Experiment gives bulk GeO2 (rutile, P42/mnm) a band gap of 4.68 eV (10 K, optical absorption). According to HSE06@PBE, the (001) surface of rutile GeO2 (P42/mnm) (4.3 Å film) has a computed band-gap energy of 2.1 eV.
Experimentally, FeGe (P6/mmm) has an ordered moment of 1.67 μB (hexagonal, for Fe, 4.2 K). According to r2SCAN, B35 FeGe has a DOS within ~0.2 eV of EF of 0.559 states/eV per atom, a degree of spin polarisation around EF of -6.66 % and a largest local magnetic moment (spin contribution) of 2.174 Bohr magnetons.
When bulk HfO2 (phase not stated) is measured, the band gap is 5.5 eV. At the RPBE level, the orthorhombic HfO2 (100) surface (Pca21, No. 29) (slab thickness = 7.8 Å) shows a computed band-gap energy of 4.2 eV.
At the HSE06@PBE level, the hexagonal ordered Mg0.5Cd0.5Se (10-10) surface (P63mc, No. 186) (slab thickness = 3.7 Å) shows an E_vac − E_VBM of 6.4 eV.